Computed values

| Crystal | Space group | System | Theory | Computed band-gap energy [eV] | experiment |
|---|---|---|---|---|---|
| orthorhombic PtPdGeSi | Pmn2₁ | (100) facet, 5.4-Å-thick slab | DFT (PBEsol) | 0.0 | - |
| cubic zirconium oxide sulfide | - | - | HSE06@PBE | 3.8 | - |
| orthorhombic AuIn₄ | Ccce | (110) facet, 11.3-Å-thick slab | DFT (r2SCAN) | 0.0 | - |
| Ga2TeSe | R3m | sheet, 2 layers | PBE0@PBE | 2.2 | GaTe0.5Se0.5 (alloy, monoclinic, C2/m): band gap = 1.8 eV (nanostructure, photoluminescence) |